Computed values

crystal  space group  system  method  remark  result  observed
TiCoNiAg  P4mm  -  r²SCAN  -  net magnetization 0.11 μB per atom  -
CuPt-ordered InAs0.5Sb0.5  -  -  LDA  -  atomic volume 30.1 Å3/atom  -
Mo4GaSe8  F-43m  -  GGA-PBE  -  atomic volume 20.9 Å3/atom  volume 20.28 Å³/atom (300 K, diffraction)
SnIn2Se2Te2  -  sheet  HSE06  -  calculated bandgap energy 0.00 eV  -
MoVS4  -  sheet, uniaxially strained in-plane by +1.6%, normal to a shortest lattice vector  PW91  -  DOS near E_F (about ±0.2 eV) 0.520 states/eV per atom  -
tin dioxide (SnO2)  P6_222  -  PBE+D3(BJ)  -  atomic volume 22.9 Å3/atom  SnO2 (P42/mnm): volume 11.92 Å³/atom (diffraction)
BaClI  F-43m  on the lattice of SrClI  MACE-MPA-0 (machine-learned potential)  -  elastic stiffness c11 62.93 GPa; elastic stiffness c12 30.69 GPa; elastic stiffness c44 -0.40 GPa  -
LiAl2  Fm-3m  -  MS2  -  DOS near E_F (about ±0.2 eV) 0.355 states/eV per atom; avg. Fermi velocity v_F 11.35 10⁵ m/s  -
TiWCo3Al3  R-3m  -  r²SCAN  -  DOS near E_F (about ±0.2 eV) 0.658 states/eV per atom; spin polarization near the Fermi level -31.99 %; maximum site-projected spin moment 1.624 μB  -
ordered Ga0.5Al0.5P0.5Sb0.5  Cm  -  r²SCAN  -  electron band mass 0.19 m0  -
RhPt2  P-3m1  +2.25% biaxial strain parallel to (0001)  GGA-PBEsol  -  DOS near E_F (about ±0.2 eV) 1.891 states/eV per atom; avg. Fermi velocity v_F 3.514 10⁵ m/s  -
WHfS4  P-6m2  +0.8% biaxial strain parallel to (0001)  HSE06  doubtful: the step to a band edge, which was taken from another method's bands, may not hold here  calculated bandgap energy 0.00 eV  -